With PBEsol, we obtain for tetragonal Na2BrCl (space group P4/mmm) a mean atomic volume of 24.0 Å³/atom.
Calculations on TiMo2VTe8 (space group Pm) with PBE+D3(BJ) yield a mean atomic volume of 24.0 Å³/atom.
With PET-MAD-S 1.6 (machine-learned potential), we obtain for K4AgAuSb2 (space group C2/m) a mean atomic volume of 34.0 Å³/atom.
With PET-OMAD-S (machine-learned potential), we obtain for monoclinic NbW3Ti2C6 (space group C2/m) a mean atomic volume of 10.2 Å³/atom.
With LDA, we obtain for orthorhombic GeSnSi2O8 (space group Pmmm) a mean atomic volume of 9.0 Å³/atom.
With PBE, we obtain for monoclinic InGa2AlP4 (space group Cm) a mean atomic volume of 22.1 Å³/atom.
With PBEsol, we obtain for tetragonal PtCoGeSi (space group P4mm) a mean atomic volume of 13.5 Å³/atom.
Calculations on rocksalt yttrium nitride (space group Fm-3m) with LDA yield a mean atomic volume of 14.0 Å³/atom. In the lab, it shows a volume of 14.50 Å³/atom (diffraction).